Calculated properties

- orthorhombic Ca3AsN: r2SCAN+rVV10 computed band gap 1.2 eV
- Ti3ON2 (space group Immm): r2SCAN meta-GGA computed band gap 0.0 eV
- B4As2Cl4 (space group Fdd2): r2SCAN+rVV10 computed band gap 3.3 eV
- lead tetraborate (PbB4O7) (space group Pmn21): G0W0 with spin-orbit coupling computed band gap 6.1 eV
- KAgMgTe2 (space group P3m1): HSE06 hybrid DFT computed band gap 1.7 eV
- LiAlSbN3 (space group P21): r2SCAN+rVV10 computed band gap 2.5 eV
- cubic barium fluoride: HSE06 hybrid DFT computed band gap 8.8 eV [experimental value: band gap = 10.6 eV]
- NaMgPb (space group P-62m): DFT (PBE) computed band gap 0.0 eV
- GeTe3I2 (space group P-3m1): HSE06 hybrid DFT computed band gap 1.1 eV
- Cs2AgSbCl6 double perovskite (space group Fm-3m): DD-r2SCANH with spin-orbit coupling computed band gap 3.0 eV
- boron disulfide (BS2) (space group Cm): r2SCANh computed band gap 3.2 eV
- CsAgI2 (space group Cmcm): r2SCAN+rVV10 computed band gap 2.6 eV
- ilmenite-type magnesium metastannate: HSE06 hybrid DFT computed band gap 4.6 eV [experimental value: MgSnO3 (phase not stated): optical gap = 3.38 eV (film, direct allowed, spray-deposited from 1:1 Mg:Sn solution, annealed at 500 C, Tauc plot)]
- Ca3Mg4Si4 (space group Immm): r2SCAN meta-GGA computed band gap 0.0 eV
- Cs2As4O7 (space group Pmma): r2SCAN+rVV10 computed band gap 3.3 eV
- cesium thiocyanate (CsSCN) (space group Pnma): HSE06 hybrid DFT computed band gap 5.5 eV
- LuTeI (space group Pmmn): HSE06+D3 computed band gap 1.8 eV
- BaCuScTe3 (space group Cmcm): HSE06 hybrid DFT computed band gap 0.9 eV
- Li3Ir (space group Fm-3m): DFT (PBE) computed band gap 0.0 eV
- CuSnNbS5 (space group P21/m): HSE06 hybrid DFT computed band gap 0.9 eV
- Li2ScBe3Si3 (space group P-6m2): r2SCAN meta-GGA computed band gap 0.0 eV
- Ti3Al2C4 (space group R-3m): r2SCAN meta-GGA computed band gap 0.0 eV
- Cs2Sn2O3 (space group I213): HSE06 hybrid DFT computed band gap 2.1 eV
- cesium hexafluorogermanate (Cs2GeF6) (space group Fm-3m): DD-r2SCANH with spin-orbit coupling computed band gap 12.7 eV
- La8Pt3Au3 (space group R32): r2SCAN meta-GGA computed band gap 0.0 eV
- Ag2GeS3 (space group Cmc21): r2SCAN+rVV10 computed band gap 0.9 eV [experimental value: band gap = 1.98 eV (optical absorption edge)]
- Ge2ICl7 (space group Cm): an optimally tuned hybrid with spin-orbit coupling computed band gap 5.6 eV
- Sr3MoO6 (space group R-3): DD-r2SCANH with spin-orbit coupling computed band gap 4.6 eV
- In2SbP (space group R3m): HSE06 hybrid DFT computed band gap 0.0 eV
- delafossite YCuO2 (space group R-3m): DD-r2SCANH with spin-orbit coupling computed band gap 4.5 eV [experimental value: YCuO2 (phase not stated): optical gap = 3.5 eV]
- Ca4MgSi2N6 (space group Fddd): DD-r2SCANH computed band gap 4.4 eV
- Na2SrHgSb2 (space group Pmc21): HSE06 hybrid DFT computed band gap 0.2 eV